DFT results

- Sr3V2O8 in R-3m: HSE06 hybrid DFT V/N 14 Å3/atom [lab value: volume 14.10 Å³/atom (diffraction)]
- YIr3AlB in P63/mmc: HSE06 hybrid DFT V/N 15 Å3/atom
- ScCo$_2$ZnGe$_2$ in P$\bar{3}$m1, trigonal: MACE-MPA-0 (machine-learned potential) V/N 15 Å3/atom
- ZrS$_3$ in P2$_1$/m, monoclinic: rev-vdW-DF2 V/N 21 Å3/atom
- La$_2$TaNbO$_8$ in C2, monoclinic: optB88-vdW V/N 14 Å3/atom
- Hg$_2$Zn$_5$Cd$_3$S$_2$Te$_8$ in P1, triclinic: DFT (PBEsol) V/N 29 Å3/atom
- Al6P5Sb in C2: r2SCAN meta-GGA V/N 22 Å3/atom
- In$_3$Al$_2$As$_4$Sb in Imm2, orthorhombic: HSE06 hybrid DFT V/N 27 Å3/atom
- Ag$_2$Ga$_3$Sn$_3$ in C222, orthorhombic: HSEsol (remark: doubtful: it relaxed to a cell whose proportions differ from the given one's by over 8%) V/N 21 Å3/atom
- LuAgTe$_2$ in P$\bar{3}$m1, trigonal: rev-vdW-DF2 V/N 28 Å3/atom
- Cs2RbKCd4Sb2As2 in P1: HSE06 hybrid DFT V/N 34 Å3/atom
- BeZn$_4$Te$_5$ in Cm, monoclinic: r2SCAN-L V/N 27 Å3/atom
- YCu4 in I4/mmm: r2SCAN+D3(BJ)-ATM V/N 15 Å3/atom
- MnFeCo$_6$Ni$_6$ in P$\bar{6}$, hexagonal: SevenNet-0 (machine-learned potential) V/N 11 Å3/atom
- V$_3$CrPt$_{12}$ in Im$\bar{3}$m, cubic: SevenNet-l3i5 (machine-learned potential) V/N 15 Å3/atom
- PtSe$_2$ in C2/m, monoclinic: r2SCAN+D3(BJ) V/N 22 Å3/atom [lab value: PtSe2 (P-3m1): volume 20.18 Å³/atom (diffraction)]
- CsRbMgCdSb$_2$ in Pmm2, orthorhombic: DFT-LDA V/N 33 Å3/atom
- Al$_5$InAs$_6$ in P31m, trigonal: r2SCAN meta-GGA V/N 24 Å3/atom
- Cd$_2$ZnSeTe$_2$ in Cmc2$_1$, orthorhombic: Stillinger-Weber (force field) V/N 30 Å3/atom
- NaAcPb2S4 in #139: HSE06 hybrid DFT V/N 27 Å3/atom
- Mg$_4$La$_3$ in I4/mmm, tetragonal: DFT (PBEsol) V/N 28 Å3/atom
- RaPtBr$_3$Cl$_3$ in Cm, monoclinic: DFT (PBEsol) V/N 29 Å3/atom
- VPt3 in Pm-3m: r2SCAN meta-GGA V/N 15 Å3/atom [lab value: volume 14.59 Å³/atom (diffraction)]
- SnSO in Imma: MACE-MPA-0 (machine-learned potential) V/N 19 Å3/atom